Calculated properties

formula & space group & system & observed & functional & remark & result \\
\hline
TaTiMo$_{10}$ & P$\bar{1}$ & - & - & EAM (force field) & - & shear modulus (VRH average) 110.2 GPa; polycrystalline Young's modulus (Hill) 286.2 GPa; highest Γ-point phonon frequency of the simulation cell 296.2 1/cm; mixing energy relative to TiMo$_{5}$ and TaMo$_{5}$ in the C2/m structure -2.822 meV/atom; ν (Hill average) 0.298; polycrystalline P-wave velocity 6.094 km/s \\
LaRu$_{2}$BGe$_{2}$ & P4/mmm & - & - & GGA-PBEsol & - & formation energy from the elements -0.6 eV per atom \\
Y$_{2}$Ir$_{2}$In & Immm & biaxially strained by -3% in the (100) plane & - & GGA-PBEsol & - & theoretical energy gap 0.0 eV \\
LaMoN$_{3}$ & Pmc2$_{1}$ & uniaxial strain ∥ [010]: +0.8% & - & r²SCAN & without LO-TO splitting & highest optical phonon frequency at Γ 929 1/cm \\
zinc-blende aluminum nitride & - & uniaxial strain ∥ [111]: -1.5% & unstrained AlN (P63mc): volume 10.43 Å³/atom (diffraction) & MEAM (force field) & - & volume 10 Å3/atom \\
Cs3KH3Br & Pmmm & - & - & PET-MAD-S 1.6 (machine-learned potential) & - & formation energy from the elements -0.7 eV per atom \\
AgHg$_{2}$GaSe$_{4}$ & I$\bar{4}$2m & - & - & GGA-PBEsol & - & shear modulus (VRH average) 16.28 GPa; polycrystalline Young's modulus (Hill) 44.49 GPa; elastic modulus C$_{11}$ 69.32 GPa; elastic modulus C$_{12}$ 49.70 GPa; elastic modulus C$_{13}$ 49.11 GPa; elastic modulus C$_{33}$ 65.84 GPa \\
CuSiS$_{3}$ & Pmma & - & - & HSE06+D3(BJ) & - & K$_{0}$ 39 GPa \\
chlorine & Cmce & under an applied pressure of 4 GPa & - & optB86b-vdW & - & softest optical mode frequency at q = 0 (negative if unstable) 68.06 1/cm \\
O1-nickel dioxide & - & - & - & HSE06+D3 & - & theoretical E$_{g}$^dir 2.839 eV \\
In$_{3}$Al$_{2}$P$_{4}$Sb & Imm2 & uniaxial strain ∥ [100]: -1.6% & - & SevenNet-0 (machine-learned potential) & - & elastic strain energy 1.465 meV/atom; stress along the uniaxial loading direction (positive for tension) -1.132 GPa \\
YGaAlN$_{3}$ & P6$_{3}$mc & - & - & PET-MAD-S 1.6 (machine-learned potential) & - & shear modulus (VRH average) 29.00 GPa; polycrystalline Young's modulus (Hill) 81.90 GPa; elastic modulus C$_{11}$ 234.8 GPa; elastic modulus C$_{12}$ 105.6 GPa; elastic modulus C$_{13}$ 106.1 GPa; elastic modulus C$_{33}$ 295.0 GPa \\
BaTa$_{2}$F$_{6}$ & P$\bar{3}$1m & - & - & r²SCAN & without LO-TO splitting & highest optical phonon frequency at Γ 506 1/cm \\
Mn$_{2}$CoGa & P4mm & with the lattice vectors of Mn$_{2}$CoAl & - & r²SCAN & - & mean nearest-neighbor separation 2.522 Å; average distance from the Ga site to its 14 nearest neighbors 2.726 Å \\
BaMnNiSb$_{2}$ & F222 & - & - & LDA & - & net magnetization 0.7 μ_B/atom \\
c-boron arsenide & - & under an applied pressure of 6 GPa & BAs (zincblende, F-43m) at ambient pressure: refractive index 3.04 (at 908 nm) & AM05 & - & average electronic part of the relative permittivity 9.659; orientationally averaged refractive index in the long-wavelength limit 3.108; birefringence Δn (n$_{e}$ − n$_{o}$) 0.000 \\